{"formula": "VRuNa₂O₆", "sg": "P1, triclinic", "xc": "r2SCAN+U", "net magnetization [μ_B/atom]": 0.00}
{"formula": "MnLaSi", "sg": "P4/nmm, tetragonal", "xc": "r2SCAN with spin-orbit coupling in second variation", "orbital moment m_L of the most magnetic atom calculated with r²SCAN [Bohr magnetons]": -0.005}
{"formula": "K2Co5O9", "sg": "P-3m1", "xc": "the learned potential PET-OMATPES, at its own relaxed structure and not DFT's", "relaxed volume (MLIP only) [Å3/atom]": 11.86, "formation energy from geometry optimization with a machine learning interatomic potential alone [eV/atom]": -1.358, "ML-potential energy above competing phases at the potential's own optimised structure [meV per atom]": 43}
{"formula": "IrK₂Br₆", "sg": "I4/m, tetragonal", "xc": "r2SCAN+rVV10", "net magnetization [μ_B/atom]": 0.00}
{"formula": "NiMnAs", "sg": "P6̄2m, hexagonal", "xc": "PBE", "net magnetization [μ_B/atom]": 0.00}
{"formula": "KCuTiSe3", "sg": "Cmcm", "xc": "PBE", "volume per atom [Å3/atom]": 23.4}
{"formula": "LiAuGeO4", "sg": "C2/c", "xc": "r²SCAN", "ρ [g/cm³]": 6.60, "decomposition energy (negative if stable) [meV per atom]": 45, "E_coh [eV/atom]": 4.21}
{"formula": "Fe₂Co₃Ca₂O₁₀", "sg": "C2, monoclinic", "xc": "r²SCAN", "ρ [g/cm³]": 4.60, "decomposition energy (negative if stable) [meV per atom]": 53, "E_coh [eV/atom]": 5.16}
{"formula": "RhLa", "sg": "Cmcm, orthorhombic", "xc": "PBE", "volume per atom [Å3/atom]": 23.9}
{"formula": "Ni₅Mg₁₀O₁₆", "sg": "I4/mmm, tetragonal", "xc": "r2SCAN+U", "net magnetization [μ_B/atom]": 0.00}
{"formula": "LaK₃P₆", "sg": "R3̄c, rhombohedral", "xc": "r2SCAN+rVV10", "net magnetization [μ_B/atom]": 0.00}
{"formula": "Sr5Mn3As2F10", "sg": "Cm", "xc": "HSE06", "bandgap calculated with the HSE06 hybrid functional [eV]": 1.58}
{"formula": "GaNaS₂", "sg": "I4̄2d, tetragonal", "xc": "r2SCAN+rVV10", "formation energy [eV/atom]": -1.13}
{"formula": "Cr₈Fe₃S₁₆", "sg": "I4̄2d, tetragonal", "xc": "r²SCAN", "volume per atom [Å3/atom]": 18.1}
{"formula": "sulvanite-type Cu3TaSe4", "sg": "P-43m", "xc": "r2SCAN+D4", "formation energy [eV/atom]": -0.57}
{"formula": "LiNa₅O₃", "sg": "P2/c, monoclinic", "xc": "PBE", "formation energy [eV/atom]": -1.27}
{"formula": "Cu₂BiSr₄TlO₁₀", "sg": "I4/mmm, tetragonal", "xc": "r²SCAN", "formation energy [eV/atom]": -1.86}
{"formula": "MnGeO₄", "sg": "Cmmm, orthorhombic", "xc": "r2SCAN+U", "shear modulus G [GPa]": 139, "modulus of elasticity [GPa]": 352}
{"formula": "EuSr₃N₂Cl₂", "sg": "Cm, monoclinic", "xc": "r²SCAN", "max. atomic moment [Bohr magnetons]": 6.66, "saturation magnetization [T]": 0.45, "E(lowest non-FM order) − E(FM) [meV per magnetic atom]": 1}
{"formula": "HgCl", "sg": "P2₁/c, monoclinic", "measured": "HgCl (I4/mmm): volume 27.35 Å³/atom (diffraction)", "xc": "r2SCAN+rVV10", "volume per atom [Å3/atom]": 26.0}
{"formula": "Al₈Cu₅Ir₂", "sg": "P4/mmm, tetragonal", "xc": "r²SCAN", "net magnetization [μ_B/atom]": 0.00}
{"formula": "CrCaCl₄", "sg": "I4/mcm, tetragonal", "xc": "r2SCAN+U+rVV10", "formation energy [eV/atom]": -2.01}
{"formula": "Si₂AsH₇", "sg": "Cmc2₁, orthorhombic", "xc": "r2SCAN+D4", "lattice energy [kJ mol⁻¹]": 45.3}
{"formula": "CuKF₄", "sg": "I4/mcm, tetragonal", "xc": "r²SCAN", "volume per atom [Å3/atom]": 13.7}